Simulation summary

| Crystal | Symmetry | Theory | Remark | Result | measured |
|---|---|---|---|---|---|
| ZnGeN₂ | P3m1 | PET-OMat-S (machine-learned potential) | - | V/N 12.0 Å³/atom | ZnGeN2 (Pna21): volume = 11.40 Å³/atom (diffraction) |
| Sc₄GaN₅ | R3̄m | DFT (LDA) | doubtful: it includes the strain energy of another functional's geometry | formation enthalpy -1.91 eV atom⁻¹ | - |